Computed values

With DFT (PBEsol), we obtain for Al3InP3As (#25) (remark: without LO-TO splitting) an ω_max(Γ) of 434 1/cm.

Calculations on Pb3Zn2S2Se3 (#160) with PET-OMat-S (machine-learned potential) (remark: without LO-TO splitting) yield an ω_max(Γ) of 250 1/cm.

With DFT (PBEsol), we obtain for TaNbW2C2 (P3m1) (remark: without LO-TO splitting) an ω_max(Γ) of 679 1/cm.

With MACE-MPA-0 (machine-learned potential), we obtain for Sn4PbSe5 (#87) (remark: without LO-TO splitting) an ω_max(Γ) of 132 1/cm.

With r2SCAN+D3(BJ), we obtain for PbCl4 (I-42m) (at 3 GPa) (remark: without LO-TO splitting) an ω_max(Γ) of 348 1/cm.

Calculations on WVN2 (#174) with DFT (PBEsol) (remark: without LO-TO splitting) yield an ω_max(Γ) of 661 1/cm.

With DFT (PBEsol), we obtain for CrGe2 (#180) (remark: without LO-TO splitting) an ω_max(Γ) of 289 1/cm.

With DFT (PBEsol), we obtain for strontia (#194) (remark: without LO-TO splitting) an ω_max(Γ) of 470 1/cm. As measured, SrO (Fm-3m) has a highest zone-centre phonon of 224 cm⁻¹.

Calculations on ZrV2C2 (#166) with PET-MAD-S 1.6 (machine-learned potential) (remark: without LO-TO splitting) yield an ω_max(Γ) of 567 1/cm.

With r2SCAN+rVV10, we obtain for CoRh3S8 (#166) (remark: without LO-TO splitting) an ω_max(Γ) of 343 1/cm.

With r2SCAN meta-GGA, we obtain for Cu3AsS4 (#215) (+1% isotropic strain within the (111) plane) (remark: without LO-TO splitting) an ω_max(Γ) of 320 1/cm.

Calculations on HgTe (F-43m) (+0.5% biaxial strain in the (110) plane) with DFT (PBEsol) (remark: without LO-TO splitting) yield an ω_max(Γ) of 108 1/cm. Experiment gives HgTe (zinc blende, F-43m) a highest zone-centre phonon of 116 cm⁻¹ (film, 1.5 K, resonant Raman scattering).

Calculations on HfNi2Si2 (#139) (in the TiNi2Si2 lattice) with DFT (PBEsol) (remark: without LO-TO splitting) yield an ω_max(Γ) of 544 1/cm.

With r2SCAN meta-GGA, we obtain for Hf8CuRuRh2 (#139) (remark: without LO-TO splitting) an ω_max(Γ) of 178 1/cm.

Calculations on BaPdAlGa (#160) with PET-MAD-S 1.6 (machine-learned potential) (remark: without LO-TO splitting) yield an ω_max(Γ) of 261 1/cm.

With r2SCAN meta-GGA, we obtain for ScGaAl2N4 (#65) (remark: without LO-TO splitting) an ω_max(Γ) of 763 1/cm.

With DFT (PBEsol), we obtain for Cd3In2GaP3Se3 (Cm) (at 3 GPa) (remark: without LO-TO splitting) an ω_max(Γ) of 369 1/cm.

With DFT (PBEsol), we obtain for Ti2Se3 (#167) (remark: without LO-TO splitting) an ω_max(Γ) of 310 1/cm.

Calculations on VOCl2Br (#12) (in the TaOCl2Br lattice) with r2SCAN+D3(BJ) (remark: without LO-TO splitting) yield an ω_max(Γ) of 453 1/cm.

Calculations on Rb2MgGeTe4 (#121) (+1.6% biaxial strain in (100), no Poisson relaxation) with r2SCAN meta-GGA (remark: without LO-TO splitting) yield an ω_max(Γ) of 257 1/cm.

Calculations on Mg3Sc4Rh (P4/mmm) with DFT (PBEsol) (remark: without LO-TO splitting) yield an ω_max(Γ) of 270 1/cm.

With DFT (PBEsol), we obtain for nickel germanide (#129) (in the NiSi lattice) (remark: without LO-TO splitting) an ω_max(Γ) of 335 1/cm.

Calculations on K2RbYI6 (R3) with SevenNet-l3i5 (machine-learned potential) (remark: without LO-TO splitting) yield an ω_max(Γ) of 139 1/cm.

Calculations on YMoPb (P4/nmm) with SevenNet-l3i5 (machine-learned potential) (remark: doubtful: it relaxed to a cell whose proportions differ from the given one's by over 8%; without LO-TO splitting) yield an ω_max(Γ) of 160 1/cm.